Calculated properties

Ba₃Bi₂TeO₉ in P-3c1, with r2SCAN cell and atomic positions | HSE06 | computed band gap: 3.1 eV
barium magnesium fluoride in Cmc2₁ | SCAN | formation energy: -4.1 eV per atom
zinc bromide in I4₁/acd | HSE06+D3 | lattice constant a: 11.207 Å | lattice constant c: 21.715 Å [measured: a = 11.389, c = 21.773 Å (diffraction)]
monoclinic NiP2 in C2/c | optB88-vdW | computed band gap: 0.5 eV [measured: optical gap 0.73 eV (298 K)]
cubic rubidium hexaiodotellurate | HSE06 | lattice constant a: 11.846 Å
beta′-Ni₂TiAl | optB88-vdW | formation energy: -0.6 eV per atom
C in Fd-3m | PBE | electronic permittivity: 5.85 [measured: electronic permittivity 5.67 (diamond, square of refractive index, labelled sodium D line)]
scandium chloride in R-3 | r2SCAN | formation energy: -2.4 eV per atom [measured: formation enthalpy -925.1 kJ/mol (298 K)]